DFT results

When tetragonal TlInTe2 (space group I4/mcm) is calculated with r2SCAN+rVV10, the volume is 33.0 Å³/atom. When TlInTe2 (I4/mcm) is measured, the volume is 32.38 Å³/atom (diffraction). We ran r2SCAN+rVV10 on half-Heusler LuPdSb and found that its volume is 22.4 Å³/atom. When NpCoSb₂ (space group P4/nmm) is calculated with r2SCAN, the volume is 22.9 Å³/atom. We ran vdW-DF-cx on ordered BeTe₀.₂₅Se₀.₇₅ (space group P4̄3m) and found that its volume is 18.5 Å³/atom. When 2H-AgCoO₂ (space group P6₃/mmc) is calculated with r2SCAN+rVV10, the volume is 10.8 Å³/atom. We ran r2SCAN on GdRh₂B₂C (space group I4/mmm) and found that its volume is 12.4 Å³/atom. We ran r2SCAN+rVV10 on LiTl₃Cl₆ (space group P2₁/c) and found that its volume is 25.6 Å³/atom. We ran r2SCAN on pyrochlore Bi₂Pt₂O₇ and found that its volume is 12.9 Å³/atom. When it is measured, the volume is 12.68 Å³/atom (diffraction). When TlSrCl₃ (space group Pnma) is calculated with r2SCAN+rVV10, the volume is 28.8 Å³/atom. When AcPd₂Ga (space group Pnma) is calculated with r2SCAN, the volume is 21.1 Å³/atom. When La2Ru2Al (space group P4/mbm) is calculated with r2SCAN, the volume is 21.7 Å³/atom. When HgNi₂S₂ (space group I4/mmm) is calculated with PBE, the volume is 23.0 Å³/atom. When BiUO (space group P4/nmm) is calculated with r2SCAN, the volume is 21.5 Å³/atom. When Zr2AlGeBi2 (space group P-4m2) is calculated with r2SCAN, the volume is 22.7 Å³/atom. When YScAl2O6 (space group Pmn21) is calculated with r2SCAN, the volume is 9.8 Å³/atom. When NaYCdF₆ (space group P3) is calculated with r2SCAN+rVV10, the volume is 11.8 Å³/atom. When ThZr₂W₃Re₃ (space group P3̄m1) is calculated with r2SCAN, the volume is 18.8 Å³/atom. When LaRu₂Si₂ (space group I4/mmm) is calculated with r2SCAN+rVV10, the volume is 17.7 Å³/atom. When half-Heusler LuNiSb (space group F4̄3m) is calculated with r2SCAN+rVV10, the volume is 19.8 Å³/atom. Measurements on LuNiSb (F-43m) find a volume of 20.04 Å³/atom (diffraction). When tetragonal TaO(PO₄) is calculated with r2SCAN, the volume is 11.8 Å³/atom. As measured, TaO(PO4) (P21/c) has a volume of 14.08 Å³/atom (diffraction). We ran r2SCAN on NiPtSn₂ (space group P6̄m2) and found that its volume is 18.6 Å³/atom. We ran r2SCAN on NdPtSn (space group Pnma) and found that its volume is 23.2 Å³/atom. When Ni₅GaSb₃ (space group P6̄m2) is calculated with r2SCAN, the volume is 15.3 Å³/atom. When ThPoO (space group P4/nmm) is calculated with r2SCAN, the volume is 26.1 Å³/atom. When BaTi₂Al₂₀ (space group Fd3̄m) is calculated with r2SCAN, the volume is 17.4 Å³/atom. We ran HSE06 on Cu₂ScAlO₄ (space group C2/m) and found that its volume is 11.4 Å³/atom. When SrPa₂Ir₃ (space group Cmcm) is calculated with r2SCAN, the volume is 23.0 Å³/atom. When KLaPt₄ (space group F4̄3m) is calculated with r2SCAN+rVV10, the volume is 19.4 Å³/atom. When Ba₄Ge₄H (space group Pmm2) is calculated with r2SCAN+rVV10, the volume is 29.1 Å³/atom. We ran r2SCAN+rVV10 on Rb₃BiZrO₆ (space group C2) and found that its volume is 18.4 Å³/atom. When PtGaSi (space group R3̄m) is calculated with r2SCAN, the volume is 16.6 Å³/atom. We ran r2SCAN on YCoGa₂ (space group Cmcm) and found that its volume is 17.2 Å³/atom.